Computed values

[HSE06@PBE] HfP2S6 (Fdd2): calculated smallest direct gap = 3.481 eV
[PBE0@PBE] h-MgO, at 8 GPa: calculated smallest direct gap = 6.023 eV; vs experiment: MgO (rocksalt, Fm-3m) at ambient pressure: band gap 7.5 eV (direct)
[PBE] Al3InGaN5 (R3m): calculated smallest direct gap = 3.178 eV
[GW (G0W0 from PBE)] SrTiO3 (R3m): calculated smallest direct gap = 3.855 eV; vs experiment: SrTiO3 (Pm-3m): smallest direct gap 3.85 eV (spectroscopic ellipsometry at room temperature)
[PBE] ordered Mg0.5Zn0.5O (Pmn2_1), +1% biaxial strain in the (001) plane: calculated smallest direct gap = 1.824 eV; vs experiment: Mg0.5Zn0.5O (alloy, P63mc): band gap 4.5 eV (film)
[LDA] rutile TiO2 (P4_2/mnm), +3.6% biaxial strain in the (001) plane, other dimensions held: calculated smallest direct gap = 1.911 eV; vs experiment: unstrained TiO2 (rutile, P42/mnm): smallest direct gap 3.2 eV
[HSE06@PBE] SrSnO2 (P4mm): calculated smallest direct gap = 1.899 eV
[HSE06@PBE] monoclinic AlNbO4: calculated smallest direct gap = 5.857 eV